hexagonal Pd₂RbS₂ [#187] by HSEsol → atomic volume 24 Å3/atom
Ni5CuP [P4/mmm] by PBE → magnetization M 0.0 μ_B/atom
monoclinic CrMnLa₂O₆ [#14] by r2SCAN+U → site magnetic moment (max.) 3.26 μ_B, magnetic polarization J 0.00 T, magnetic energy difference ΔE = E_other − EFM (lowest-energy other order) -17 meV per magnetic atom
tetragonal Pd₂BaSi₂ [#139] by PBE → crystallographic density Dx 6.22 g/cc, ΔE vs. competing phases 54 meV atom⁻¹, atomisation energy per atom 4.34 eV atom⁻¹, Fermi-level density of states 0.58 per eV per atom
trigonal NaCsH₂ [#152] by r2SCAN → formation energy from the elements -0.3 eV atom⁻¹
monoclinic IrAsP [#14] by HSE06 → calculated direct gap Eg^dir 1.76 eV
stannite SnCdCu₂S₄ by PBE → magnetization M 0.0 μ_B/atom
LuPt2Si2 [C2/m] by r2SCAN → magnetization M 0.0 μ_B/atom
monoclinic Ti₃YN₅ [#8] by HSE06 → calculated direct gap Eg^dir 2.73 eV
tetragonal Sn₇Ir₅ [#107] by r2SCAN → atomic volume 20 Å3/atom
monoclinic RhCu₂O₃ [#12] by r2SCAN → formation energy from the elements -0.8 eV atom⁻¹
tetragonal EuKGe₂O₆ [#123] by r2SCAN → formation energy from the elements -2.2 eV atom⁻¹
orthorhombic IrTeBr [#59] by r2SCAN+D4 → magnetization M 0.0 μ_B/atom
zinc-blende MgSe by PBEsol, Reuss's bound at 300 K → Reuss-averaged bulk modulus at 300 K (PBEsol) 46.5 GPa; vs measured: MgSe (Fm-3m): bulk modulus 62.8 GPa (powder, energy-dispersive X-ray diffraction under pressure)
Mo2O4F [C2/c] by r2SCAN+U → formation energy from the elements -2.1 eV atom⁻¹
Zr2TiCl6 [Cm] by r2SCAN+rVV10 (remark: the magnetic order is undecided) → magnetization M 0.0 μ_B/atom
ZrRh2Si2 [I4/mmm] by r2SCAN → shear modulus 104 GPa, Young's modulus 266 GPa
monoclinic Sc₅Lu₆TlO₁₈ [#8] by HSE06 → calculated energy band gap 4.2 eV
cubic SrSeF₆ [#225] by G0W0@r2SCAN → lowest direct r2SCAN+G0W0 bandgap 8.13 eV, smallest vertical gap minus band gap by single-shot GW on r2SCAN orbitals 0.00 eV
BOF [Pca21] by evGW0 from PBE → lowest direct quasiparticle bandgap at the evGW₀ level 13.53 eV
Zr3Be5Zn [Amm2] by r2SCAN → formation energy from the elements -0.2 eV atom⁻¹
monoclinic Ta₃Li₂N₅ [#12] by r2SCAN → atomic volume 10 Å3/atom
orthorhombic VO₂F [#31] by r2SCAN+U → crystallographic density Dx 3.51 g/cc, ΔE vs. competing phases 40 meV atom⁻¹
Ca6Ni23 [Fm-3m] by a learned potential, on a structure that the potential relaxed and DFT didn't → volume after relaxation with a machine-learning interatomic potential instead of DFT 14.05 Å3/atom, ΔEf with both energy and relaxation from an ML potential instead of DFT -0.055 eV atom⁻¹, ML-potential decomposition energy (negative if stable, structure relaxed by the potential and not by DFT) 44 meV atom⁻¹
rhombohedral Ti₂NiMgO₆ [#148] by r2SCAN+U (remark: the magnetic order is undecided) → site magnetic moment (max.) 1.69 μ_B, magnetic polarization J 0.23 T, magnetic energy difference ΔE = E_other − EFM (lowest-energy other order) 0.0 meV per magnetic atom
Li3Ru [Cmcm] by r2SCAN → formation energy from the elements 0.6 eV atom⁻¹
Mn2TaO6 [P42nm] by r2SCAN+U → crystallographic density Dx 6.78 g/cc
tetragonal Pd₂RhCoFe₄ [#139] by r2SCAN → atomic volume 13 Å3/atom
TlYS2 [R-3m] by HSE06 → calculated direct gap Eg^dir 3.27 eV
Ni12H [P-3m1] by r2SCAN → site magnetic moment (max.) 0.85 μ_B, magnetic polarization J 0.77 T, magnitude of the spin polarization at the Fermi level 77 %, magnetic energy difference ΔE = E_other − EFM (lowest-energy other order) 60 meV per magnetic atom
triclinic Ti₂Mn₂MgO₈ [#2] by PBE → formation energy from the elements -2.3 eV atom⁻¹
orthorhombic Al₅Fe₄Nb [#38] by PBEsol → magnetization M 0.0 μ_B/atom